When ordered W0.5Mo0.5O3 (#38) is calculated with rev-vdW-DF2, the unit cell dimension a is 3.764 angstrom, the unit-cell parameter b is 3.778 angstrom, the lattice parameter c is 14.32 angstrom, the mass per unit volume is 6.128 g/cm³, the average distance from each atom to its closest neighbor is 1.812 angstrom and the shortest W–X distance (X in the first shell) is 1.712 angstrom.

We ran PBEsol on Hf1 O6 Sr2 Ti1 (#87) (-1.5% biaxial strain in the (001) plane) and found that its unit cell dimension a is 5.516 angstrom, its lattice parameter c is 8.121 angstrom, its mass per unit volume is 6.687 g/cm³, its average distance from each atom to its closest neighbor is 2.083 angstrom, its shortest O–X distance (X in the first shell) is 1.934 angstrom and its d_max from O to its first coordination shell is 2.071 angstrom.

We ran PBEsol on AgSeVO5 (Pbcm) (+1.5% biaxial strain in the (100) plane) and found that its unit cell dimension a is 3.871 angstrom, its unit-cell parameter b is 20.67 angstrom, its lattice parameter c is 5.334 angstrom, its mass per unit volume is 4.946 g/cm³, its average distance from each atom to its closest neighbor is 1.781 angstrom and its shortest V–X distance (X in the first shell) is 1.623 angstrom.

We ran r2SCAN on Al4 Ba1 (#139) (at 8 GPa) and found that its unit cell dimension a is 4.366 angstrom, its lattice parameter c is 10.99 angstrom, its mass per unit volume is 3.887 g/cm³, its average distance from each atom to its closest neighbor is 2.753 angstrom, its shortest Ba–X distance (X in the first shell) is 3.347 angstrom and its d_max from Ba to its first coordination shell is 3.510 angstrom. Experimentally, Al4 Ba1 (Al4 Ba1 type, I4/mmm) at ambient pressure has a = 4.57, c = 11.25 Å. Experimentally, Al4 Ba1 (I4/mmm) at ambient pressure has a density of 3.54 g/cm³ (X-ray density).

When FeOCl-type TiNBr is calculated with PBE+D3(BJ), the unit cell dimension a is 3.347 angstrom, the unit-cell parameter b is 3.925 angstrom, the lattice parameter c is 8.265 angstrom, the mass per unit volume is 4.336 g/cm³, the average distance from each atom to its closest neighbor is 2.199 angstrom and the shortest N–X distance (X in the first shell) is 2.000 angstrom. Measurements on it find a = 3.349, b = 3.927, c = 8.332 Å (diffraction, on the paper's own axes).

When Cd1 Mg1 O4 Zn2 (#156) (+2.25% biaxial strain in the (0001) plane) is calculated with r2SCAN, the unit cell dimension a is 3.388 angstrom, the lattice parameter c is 21.22 angstrom, the mass per unit volume is 5.219 g/cm³, the average distance from each atom to its closest neighbor is 2.011 angstrom, the shortest Cd–X distance (X in the first shell) is 2.148 angstrom and the d_max from Cd to its first coordination shell is 2.245 angstrom.

We ran PBEsol on YNbO4 (P21) (-1.6% biaxial strain in the (100) plane) and found that its unit cell dimension a is 5.221 angstrom, its unit-cell parameter b is 5.094 angstrom, its lattice parameter c is 5.248 angstrom, its mass per unit volume is 5.905 g/cm³, its average distance from each atom to its closest neighbor is 2.016 angstrom and its shortest Nb–X distance (X in the first shell) is 1.936 angstrom. Experiment gives unstrained YNbO4 (C2/c) a density of 5.52 g/cm³.

When ilmenite NaBiO3 (#148) (at 4.5 GPa) is calculated with PBE, the unit cell dimension a is 5.601 angstrom, the lattice parameter c is 15.53 angstrom, the mass per unit volume is 6.611 g/cm³, the average distance from each atom to its closest neighbor is 2.148 angstrom, the shortest Bi–X distance (X in the first shell) is 2.107 angstrom and the d_max from Bi to its first coordination shell is 2.169 angstrom. When NaBiO3 (R-3) at ambient pressure is measured, a = 5.56, c = 16.02 Å (diffraction) and the density is 6.5 g/cm³ (given as relative density).

When ordered Hf0.25Zr0.75O2 (#25) is calculated with PBE, the unit cell dimension a is 3.615 angstrom, the unit-cell parameter b is 7.227 angstrom, the lattice parameter c is 5.267 angstrom, the mass per unit volume is 7.001 g/cm³, the average distance from each atom to its closest neighbor is 2.074 angstrom and the shortest Zr–X distance (X in the first shell) is 2.075 angstrom.

We ran PBEsol on Al1 B2 Ga1 Sb4 (#25) and found that its unit cell dimension a is 3.668 angstrom, its unit-cell parameter b is 5.249 angstrom, its lattice parameter c is 9.590 angstrom, its mass per unit volume is 5.444 g/cm³ and its average distance from each atom to its closest neighbor is 2.484 angstrom.

When ZnIn2Te4 (I-4) is calculated with LDA, the unit cell dimension a is 6.040 angstrom, the lattice parameter c is 12.18 angstrom, the mass per unit volume is 6.022 g/cm³, the average distance from each atom to its closest neighbor is 2.670 angstrom, the shortest Zn–X distance (X in the first shell) is 2.623 angstrom and the d_max from Zn to its first coordination shell is 2.623 angstrom. In the lab, ZnIn2Te4 (I-4) shows a = 6.122, c = 12.24 Å (defect chalcopyrite, 298 K) and a density of 5.83 g/cm³ (defect chalcopyrite).

We ran PBE+D3(BJ) on Mo3 Re1 S8 (#187) (+3% biaxial strain in the (0001) plane) and found that its unit cell dimension a is 3.242 angstrom, its lattice parameter c is 23.75 angstrom, its mass per unit volume is 5.613 g/cm³, its average distance from each atom to its closest neighbor is 2.412 angstrom, its shortest Mo–X distance (X in the first shell) is 2.420 angstrom and its d_max from Mo to its first coordination shell is 2.421 angstrom.

When ordered Hf0.5Zr0.5O2 (#115) (at 2 GPa) is calculated with PBE, the unit cell dimension a is 3.595 angstrom, the lattice parameter c is 5.223 angstrom, the mass per unit volume is 8.208 g/cm³, the average distance from each atom to its closest neighbor is 2.071 angstrom, the shortest O–X distance (X in the first shell) is 2.066 angstrom and the d_max from O to its first coordination shell is 2.076 angstrom.

When BiSb3Se4Te2 (Pm) (-1.5% biaxial strain in the (001) plane) is calculated with PBE+D3(BJ), the unit cell dimension a is 7.059 angstrom, the unit-cell parameter b is 4.066 angstrom, the lattice parameter c is 10.02 angstrom, the mass per unit volume is 6.799 g/cm³, the average distance from each atom to its closest neighbor is 2.838 angstrom and the shortest Se–X distance (X in the first shell) is 2.727 angstrom.

We ran PBEsol on InGaNAs (P3m1) (+1% uniaxial strain along [0001]) and found that its unit cell dimension a is 3.738 angstrom, its lattice parameter c is 6.249 angstrom, its mass per unit volume is 6.005 g/cm³, its average distance from each atom to its closest neighbor is 2.134 angstrom, its shortest As–X distance (X in the first shell) is 2.387 angstrom and its d_max from As to its first coordination shell is 2.660 angstrom.

We ran PBEsol on Ga1 O6 Pb2 Sb1 (#123) and found that its unit cell dimension a is 3.955 angstrom, its lattice parameter c is 8.008 angstrom, its mass per unit volume is 9.303 g/cm³, its average distance from each atom to its closest neighbor is 2.109 angstrom, its shortest Ga–X distance (X in the first shell) is 1.978 angstrom and its d_max from Ga to its first coordination shell is 2.036 angstrom.